Calculated properties

compound	symmetry	observed	functional	V/N [A^3/atom]
O3-potassium chromite	-	volume 11.97 Å³/atom (diffraction)	r2SCAN+U	12
cubic ordered AlAs0.25P0.75	#215	-	DFT (r2SCAN)	21
orthorhombic TiHf2O6	#60	-	r2SCAN+U	11
monoclinic TlSbO2	#9	-	r2SCAN+rVV10	20
L21 AlTaCo2	-	-	DFT (r2SCAN)	13
monoclinic ThAs3N	#11	-	r2SCAN+rVV10	22
triclinic W8Sn8O33	#1	-	r2SCAN+U	14
monoclinic Mo3LiB8	#12	-	DFT (r2SCAN)	8
LuBiS3	Pnma	-	r2SCAN+rVV10	24
rhombohedral GdGe26Si26Bi	#160	-	HSEsol	21
monoclinic ZrCaLiNaF8	#5	-	hybrid DFT (HSE06)	12
Zr4Mn3Fe3Ni2	P-6m2	-	DFT (r2SCAN)	15
orthorhombic Ru2AcGe2	#62	-	DFT (r2SCAN)	21
monoclinic MgLiNaSiTe4	#14	-	hybrid DFT (HSE06)	33
hexagonal FeVB6	#194	-	DFT (r2SCAN)	8
cubic GaZnRh2	#225	-	DFT (r2SCAN)	13